{"compound": "1T-HfSe2", "method": "r²SCAN+rVV10", "computed E_gap [eV]": 0.81, "experiment": "band gap 1.1 eV"}
{"compound": "CdSbP", "space_group": "I212121", "method": "PET-OMAD-S (machine-learned potential)", "formation energy [eV/atom]": 0.00}
{"compound": "InGa2AlSb4", "space_group": "P-42m", "system": "+1% biaxial strain in the (001) plane", "method": "HSE06", "computed E_gap [eV]": 0.62}
{"compound": "Ti2VPt", "space_group": "P4/mmm, tetragonal", "system": "fixed Hf2VPt cell", "method": "HSE06", "D(E) averaged from about 0.2 eV below to about 0.2 eV above EF [states/eV per atom]": 0.901, "mean magnitude of the group velocity on the Fermi surface [10⁵ m/s]": 3.866}